| Compound | Space group | Case | experiment | Functional | Cell volume per atom [Å3/atom] |
|---|---|---|---|---|---|
| BaSn3Pd | I4mm | - | - | HSE | 27.1 |
| GaAlN2 | Cm | under uniaxial strain of +2.25% in the [100] direction | - | SevenNet-l3i5 (machine-learned potential) | 11.3 |
| BaHfV2O8 | P-3m1 | under biaxial strain of +1% in the (10-10) plane | - | BEEF-vdW | 17.4 |
| ReB2-type OsB2 | - | - | OsB2 (Pmmn): volume 9.18 Å³/atom (diffraction) | GGA-PBEsol | 8.9 |
| Mg2Hg2Se3Te | P3m1 | under biaxial strain of +2% in the (0001) plane | - | r²SCAN | 30.3 |
| In2Ga3P4Sb | R3m | - | - | LDA | 23.4 |
| VWIrNi | Pmmm | - | - | GGA-PBEsol | 13.1 |
| In2Al2N3As | Cmm2 | - | - | HSE | 15.3 |
| CdAs2 | I4_122 | - | - | LDA | 23.7 |
| Sr3PdAs4 | Immm | under biaxial strain of +2.4% in the (001) plane | - | rev-vdW-DF2 | 27.8 |
| Ti4C3O | Cmmm | - | - | PET-OMAD-S (machine-learned potential) | 9.8 |
| HfSiO4 | I4_1/amd | under biaxial strain of +1% in the (110) plane | unstrained HfSiO4 (I41/amd): volume 10.73 Å³/atom (diffraction) | HSE | 10.9 |
| BaSrZn2In2 | P-3m1 | - | - | PET-OMat-S (machine-learned potential) | 29.6 |
| GaAl3N2As2 | P3m1 | - | - | HSE | 16.2 |
| K2TlInCl8 | I-4 | - | - | PET-OMAD-S (machine-learned potential) | 29.9 |
| CuAlSnTe4 | I-4 | - | - | r²SCAN | 31.7 |
| α-GeTe | R3m | -1% uniaxial strain along [1-100] | unstrained GeTe (Fm-3m): volume 27.27 Å³/atom (diffraction) | WC | 26.1 |
| MgZrO3 | R-3c | - | - | GGA-PBEsol | 12.0 |
| Hg5Se4Te | R3m | - | - | r²SCAN | 30.7 |
| InLiSn | F-43m | - | volume 24.80 Å³/atom (diffraction) | WC | 22.4 |
| ilmenite-type MgSiO3 | - | under uniaxial strain of +1.5% in the [0001] direction | unstrained MgSiO3 (R-3): volume 8.75 Å³/atom (diffraction) | SOGGA | 8.9 |
| Mg2GaSi | Amm2 | under uniaxial strain of -2.25% in the [100] direction | - | GGA-PBEsol | 18.8 |
| TaZn2Si | P4/mmm | - | - | GGA-PBEsol | 14.3 |
| Ti3Pb | Cmcm | - | - | EAM (force field) | 22.1 |